Within r2SCAN+U, scheelite strontium tungstate (I4₁/a, #88) is found to have an average volume per atom of 14.7 Å3/atom.
Within r2SCAN, Sc2O2(SO3) (P21/c) is found to have an average volume per atom of 13.0 Å3/atom.
Ir₃Sr₄O₁₀ (P2₁/c, #14) was studied in r2SCAN, where its average volume per atom equals 13.6 Å3/atom.
Within r2SCAN, Zr3InS (Cmcm) is found to have an average volume per atom of 21.1 Å3/atom.
Ir₁₇MnMg₃₆ (P4/mmm, #123) was studied in r2SCAN, where its average volume per atom equals 16.7 Å3/atom.
eta-carbide-type Pt₂Zr₄O was studied in r2SCAN, where its average volume per atom equals 17.6 Å3/atom.
RhBi₄Ge₅O₁₈ (Pm, #6) was studied in r2SCAN, where its average volume per atom equals 14.9 Å3/atom.
Within r2SCANh, Zr₃GeMo₈O₃₂ (C2, #5) (spin polarisation off) is found to have an average volume per atom of 12.7 Å3/atom.
GaPt₅Si (P4/mmm, #123) was studied in r2SCAN, where its average volume per atom equals 15.2 Å3/atom.
Within HSE06, Ca3Al2O6 (P1) is found to have an average volume per atom of 13.8 Å3/atom. Experiment gives Ca3Al2O6 (Pm-3m) a volume of 13.43 Å³/atom (diffraction).
Ca2PF (Pmmn) was studied in r2SCAN, where its average volume per atom equals 21.2 Å3/atom.
Within revTPSS, D03 WTa₃ is found to have an average volume per atom of 17.0 Å3/atom.
CsAuSiS3 (C2/m) was studied in r2SCAN+rVV10, where its average volume per atom equals 28.0 Å3/atom.
Within r2SCAN, MgYGe (P6̄2m, #189) is found to have an average volume per atom of 22.0 Å3/atom.
Within r2SCAN, MoNbTi (Fmm2, #42) is found to have an average volume per atom of 16.8 Å3/atom.
RbAuBi2 (Cmcm) was studied in r2SCAN+rVV10, where its average volume per atom equals 34.7 Å3/atom.
Within HSE06, brownmillerite GaScSr₂O₅ is found to have an average volume per atom of 14.2 Å3/atom.
Zr5Pb3S (P63/mcm) was studied in r2SCAN, where its average volume per atom equals 21.8 Å3/atom.
Ba₃H₂As₄O₁₄ (C2/c, #15) was studied in r2SCAN, where its average volume per atom equals 15.1 Å3/atom.
SnGaO₂ (R3̄m, #166) was studied in r2SCAN, where its average volume per atom equals 13.3 Å3/atom.
Within r2SCAN, CuBaAs (P6₃/mmc, #194) is found to have an average volume per atom of 25.1 Å3/atom.
La3Au4Al4 (Immm) was studied in r2SCAN, where its average volume per atom equals 23.0 Å3/atom.
Within r2SCAN, α-Rh₂As is found to have an average volume per atom of 15.4 Å3/atom.
MoVO₂ (Pc, #7) was studied in r2SCAN+U+rVV10, where its average volume per atom equals 12.5 Å3/atom.
Within r2SCAN, YPr₇Cs₂₄Sb₁₆O₄₈ (P3̄m1, #164) is found to have an average volume per atom of 23.2 Å3/atom.
Within r2SCAN, Ru₃Co (P6̄m2, #187) is found to have an average volume per atom of 12.9 Å3/atom.
Within r2SCAN, BiMo₁₆W₁₅ (F4̄3m, #216) is found to have an average volume per atom of 16.0 Å3/atom.
Within OFR2, AlTi₂N MAX phase is found to have an average volume per atom of 12.9 Å3/atom.
AlGe (P-1) was studied in r2SCAN, where its average volume per atom equals 21.2 Å3/atom.
Hf3Rh4 (R-3) was studied in r2SCAN, where its average volume per atom equals 16.6 Å3/atom.
Within r2SCANh, pyrite-type platinum diantimonide (Pa3̄, #205) is found to have an average volume per atom of 22.6 Å3/atom. Experimentally, PtSb2 (Pa-3) has a volume of 22.28 Å³/atom (diffraction).
Cd₇Tb₂ (P3̄m1, #164) was studied in r2SCAN, where its average volume per atom equals 22.7 Å3/atom.